Formula & Symmetry & Case & Functional & Remark & Result & lab value \\
\hline
VMo2 & I4/mmm & neutral Mo vacancy, 27-atom cell & PBEsol & - & electronic DOS in a window of about ±0.4 eV centered on the Fermi energy 0.769 states/eV per atom & - \\
AgCuLa2 & - & (110)-oriented film, ~8 Å thick & v2-sregTM & - & electronic DOS in a window of about ±0.2 eV centered on the Fermi energy 1.219 states/eV per atom & - \\
NiTi2 & Fd-3m & - & AM05 & - & electronic DOS in a window of about ±0.4 eV centered on the Fermi energy 1.472 states/eV per atom & - \\
ilmenite-type magnesium metagermanate & R-3 & tin substituting for magnesium (Sn(Mg)), site fraction 1/8 & HSE06 & - & theoretical largest Eg near the Fermi energy 3.071 eV; theoretical energy of the lowest unoccupied state relative to the highest occupied state 2.750 eV & undoped MgGeO3 (Pbca): optical gap = 5.68 eV (polycrystal, 295 K, diffuse reflectance) \\
TlCuS & P4/nmm & - & SCAN & - & theoretical largest Eg near the Fermi energy 0.234 eV; theoretical energy of the lowest unoccupied state relative to the highest occupied state 0.234 eV & - \\
(0 0 1) Ir2Si surface & Pnma & 3.8-Å-thick slab & LDA & doubtful: it includes the strain energy of another functional's geometry & surface energy 2.67 J/m² & - \\
(1 0 0) indium phosphide surface & P4_2/mnm & 17.9-Å-thick slab & PBEsol & - & E_vac − E_VBM 5.29 eV & InP (F-43m): ionisation energy = 5.65 eV ((100) face, cleaned and annealed surface, UV photoemission) \\
BGaO4Pb & Pnma & germanium substituting for gallium (Ge(Ga)), site fraction 1/4 & r2SCAN & - & ΔE_sub 2.26 eV & - \\
(0 1 0) BrCaI2Rb surface & P2_1/m & 9.2-Å-thick slab & HSE06 & - & electron affinity 1.92 eV & - \\
cubic pyrochlore calcium pyrotantalate & - & erbium substituting for calcium (Er(Ca)), site fraction 1/8 & SevenNet-l3i5 (machine-learned potential) & - & ΔE_sub -0.98 eV & - \\
Pd12VW2 & I4/m & - & r2SCAN & - & density ρ 12.73 g/cc; ⟨dNN⟩ 2.712 Å; unit-cell parameter a 6.219 Å; unit-cell parameter c 11.44 Å; average distance d_avg from V to the 12 nearest atoms 2.739 Å; average distance d_avg from W to the 12 nearest atoms 2.741 Å & - \\
AgCu3Nb4O12 & P1 & - & HSE06 & - & theoretical energy band gap 1.85 eV & - \\